First-principles data

| crystal | symmetry | system | theory | remark | result | observed |
|---|---|---|---|---|---|---|
| TaTl2NaO4 | No. 8 | - | DFT-LDA | - | electron effective mass 0.63 m_0 | - |
| cristobalite-like GeSe2 | No. 122 | - | DFT (PBEsol) | - | ρ_calc 4.798 g/cm^3; avg. NN distance rNN 2.375 angstrom; cell length a 5.755 angstrom; lattice parameter c 9.639 angstrom; average nearest-neighbor distance at the 2-coordinate Se site 2.375 angstrom | a = 5.731, c = 9.691 Å (powder X-ray diffraction); GeSe2 (orthorhombic): density = 4.345 g/cm³ |
| PbSrBa2Se4 | No. 10 | - | hybrid DFT (HSE06) | - | calculated direct gap Eg,dir 2.950 eV | - |
| Ni3Nb | No. 59 | -2% uniaxial strain along [010] | DFT (PBEsol) | - | lowest ω_opt(Γ) (< 0 if imaginary) 142.4 cm⁻¹ | - |
| Cs2SrCdCl6 | Fm-3m | - | PBEsol+D3(BJ) | - | formation energy from the elements -2.04 eV per atom | - |
| Cd4SSe2Te | No. 99 | - | PET-MAD-S 1.6 (machine-learned potential) | - | lowest ω_opt(Γ) (< 0 if imaginary) 28.60 cm⁻¹ | - |
| TlAgK2I4 | No. 10 | - | hybrid DFT (HSE06) | - | calculated band gap 3.45 eV | - |
| NbPtZn | P-6m2 | - | hybrid DFT (HSE06) | - | N(E) within ~0.2 eV of EF 0.329 states/eV per atom; ⟨vF⟩ 6.747 10⁵ m/s | - |
| GeF4 | I-43m | - | DD-RSH-CAM | - | calculated band gap 13.97 eV | - |
| RbBaF3 | R3c | - | hybrid DFT (HSE06) | without LO-TO splitting | maximum zone-center phonon frequency (no LO-TO splitting) 356 cm⁻¹ | - |
| PbZnS2 | Pmn21 | - | r2SCAN+rVV10 | - | volume 25.3 Å³/atom | - |
| Mg3HgO4 | Pmmm | - | mBJ | - | reciprocal of the direction-averaged inverse hole effective mass 1.118 m_0 | - |
| Li6H5F | No. 12 | - | DFT (PBEsol) | - | average electronic part of the relative permittivity 3.715; static refractive index n(0) averaged over directions 1.927 | - |
| InSrGe | No. 12 | - | HSE03 | - | N(E) within ~0.2 eV of EF 0.185 states/eV per atom | - |
| CdZn2HgSeTe3 | Cm | +2% biaxial strain in the (001) plane | DFT (PBEsol) | - | strain energy 3.628 meV atom⁻¹; half-trace of the in-plane stress tensor (compression negative) 0.969 GPa | - |
| Cu2Ti3 | No. 139 | at 2 GPa | DFT (r2SCAN) | - | cell length a 3.065 angstrom; lattice parameter c 15.46 angstrom; ρ_calc 6.192 g/cm^3; avg. NN distance rNN 2.610 angstrom; smallest first-neighbour distance of copper 2.517 angstrom; distance from Cu to its farthest first-shell neighbor 3.223 angstrom | - |
| CaAgIn2 | Cmcm | - | DFT (r2SCAN) | - | volume 24.1 Å³/atom | - |
| WO3 | P4/nmm | +3% shear strain between [001] and [110] | vdW-DF3-opt1 | - | lowest ω_opt(Γ) (< 0 if imaginary) -158.7 cm⁻¹ | - |
| fcc Au | - | +3% uniaxial strain along [001] | hybrid DFT (HSE06) | - | N(E) within ~0.2 eV of EF 0.235 states/eV per atom; ⟨vF⟩ 16.35 10⁵ m/s; strain energy 2.073 meV atom⁻¹; stress along the uniaxial loading direction (positive for tension) 1.128 GPa | - |
| AlGaIn2Se4 | No. 5 | +4.5% biaxial strain in the (001) plane | DFT (r2SCAN) | doubtful: two programs disagree under PBEsol | volume 28.4 Å³/atom | - |
| NiIrCaSi2 | No. 119 | - | DFT (PBEsol) | - | lowest ω_opt(Γ) (< 0 if imaginary) 159.0 cm⁻¹ | - |
| ordered Zr0.5Ti1.5N | No. 74 | at 8 GPa | DFT (r2SCAN) | - | N(E) within ~0.4 eV of EF 0.470 states/eV per atom | - |
| InPt6Sc | No. 123 | - | DFT (r2SCAN) | - | volume 16.0 Å³/atom | - |
| ordered InSe0.5S0.5 | No. 160 | - | DFT (PBEsol) | - | volume 23.9 Å³/atom | - |